Computed values

HSE03 predicts that the (11-20) LaScP2 surface (space group #166) (11.9 Å film) has a calculated bandgap of 0.00 eV.

HSE06 hybrid DFT predicts that ordered Cs0.5Rb1.5Te0.5S0.5Se2 (space group #8) has a calculated bandgap of 1.88 eV.

r2SCAN meta-GGA gives the (100) Na2TlPS4 surface (space group #121) (3.5 Å film) a calculated bandgap of 2.22 eV.

HISS gives a nanosheet of CuS2C2O6F6 (space group #2) (1 layer) a calculated bandgap of 5.20 eV.

HSE06 hybrid DFT gives the (110) Y5CuIn4 surface (space group #123) (9.9 Å film) a calculated bandgap of 0.00 eV.

HSEsol predicts that Ba4AuAg2 (space group C2/m) has a calculated bandgap of 0.00 eV.

HSE06 hybrid DFT gives the (100) TiRhPtAu surface (space group #119) (9.9 Å film) a calculated bandgap of 0.00 eV.

PBEsol+DMFT predicts that Mn8Co4SiGe3 (space group P-43m) has a calculated bandgap of 0.00 eV.

HSE06 hybrid DFT predicts that the (001) CoNi2 surface (space group #15) (12.0 Å film) has a calculated bandgap of 0.00 eV.

HSE06 hybrid DFT predicts that the (100) MoPt2 surface (space group #71) (8.2 Å film) has a calculated bandgap of 0.00 eV.

r2SCAN+D3(BJ)-ATM gives the (10-10) ScAuIn surface (space group #194) (12.4 Å film) a calculated bandgap of 0.00 eV.

PBEsol+SOC gives the (001) NaCrF6 surface (space group #225) (8.1 Å film) a calculated bandgap of 0.00 eV.

DFT-LDA gives beta-CuCNS (space group #160) a calculated bandgap of 2.00 eV. Experiment gives CuCNS (R3m) a band gap of 3.6 eV (beta, hexagonal (rhombohedral), powder, UV-visible absorption).

PBEsol+DMFT gives the (100) Ir5Co4 surface (space group #139) (7.8 Å film) (remark: not the ground state) a calculated bandgap of 0.00 eV.

HSE06+D3 predicts that a sheet of CuI (space group P-3m1) (2 layers) has a calculated bandgap of 3.16 eV. In the lab, bulk CuI (γ, zincblende, F-43m) shows a band gap of 3.12 eV (direct).

HSE06 hybrid DFT predicts that Ag4CuAuN2Te8 (space group #81) has a calculated bandgap of 0.00 eV.

DFT-LDA gives the (10-10) surface of MnNiSe2 (space group P-3m1) (12.6 Å film) (remark: doubtful) a calculated bandgap of 0.00 eV.

HSE06 hybrid DFT gives the (10-10) surface of Zr6GeBi2 (space group P-62m) (13.2 Å film) a calculated bandgap of 0.00 eV.

HSE06 hybrid DFT predicts that the (001) Cr3Rh4 surface (space group #12) (11.6 Å film) has a calculated bandgap of 0.00 eV.

HSE06 hybrid DFT predicts that ordered KNa0.5Li1.5NiO2 (space group #21) (remark: doubtful) has a calculated bandgap of 3.31 eV.

HSEsol+SOC predicts that the (0001) TaSn2 surface (space group #181) (7.4 Å film) has a calculated bandgap of 0.00 eV.

HSE06 hybrid DFT predicts that the (11-20) surface of BaIrSbO6 (space group P312) (5.3 Å film) has a calculated bandgap of 2.42 eV.

HSE12s predicts that ScPd6Sn2 (space group #189) has a calculated bandgap of 0.00 eV.

HSE06 hybrid DFT gives HfTi4W (space group Cmmm) a calculated bandgap of 0.00 eV.